Calculated properties

When Ta3Nb8SbO28F4 [Cmmm] is calculated with HSE06, the ΔEf is -2.75 eV per atom.

We ran HSE06 with spin-orbit coupling where it matters, averaged at 300 K, over all directions on TlPrS2 [R-3m] (remark: without spin-orbit coupling) and found that its direction-averaged hole mass from HSE06 is 0.33 m0.

When Zn2NiSeO6 [R3] (ion: Cu, by: interstitial, directions: 1) is calculated with a search for hops corrected in HSE06 (with a learned potential, which alone relaxed some or all structures), the HSE06-calculated migration energy Em of Cu_i along the easiest route is 0.76 eV.

We ran HSE06 on WLa₆O₁₂ [No. 148] and found that its ΔEf is -3.33 eV per atom. Measurements on WLa6O12 (phase not stated) find a formation enthalpy of -6412 kJ/mol.

When Cu on Ca's site in K2NiF4-type Ca2GeO4 [I4/mmm] is calculated with r²SCAN, against HSE06's band edges, the donor ionisation energy (EC − ED) is 3.96 eV, the deepest defect transition level, from the nearer of the VBM and CBM is 2.37 eV and the copper acceptor binding energy relative to the top of the valence band is 2.37 eV.

We ran r²SCAN on Mo₂TaTi₂ [No. 139] and found that its mass per unit volume is 9.40 g/cm^3, its E_compound − E_competing phases is 53 meV per atom, its cohesive energy per atom is 5.80 eV per atom and its N(EF) is 1.01 per eV per atom.

When Zn₂CdTe₃ [No. 44] is calculated with r²SCAN+rVV10, the shear modulus is 20 GPa and the Young's modulus (Y) is 54 GPa.

We ran r²SCAN on Al₂Co₃Fe (10-13) [No. 164] and found that its E_surf is 2.55 J m-2.

When Pd₂CsF₅ [No. 74] is calculated with r²SCAN, the V/N is 17.2 Å^3/atom. Experimentally, it has a volume of 17.03 Å³/atom (diffraction).

When SnBeAg₂Te₄ [No. 121] is calculated with r²SCAN, the minimum anti-site pair energy is 0.13 eV.

We ran r²SCAN on delafossite copper scandium oxide [No. 166] and found that its ΔEf is -2.58 eV per atom.

We ran r²SCAN on CuGd₃O₆ (1 -1 0) [No. 2] and found that its E_surf is 0.90 J m-2.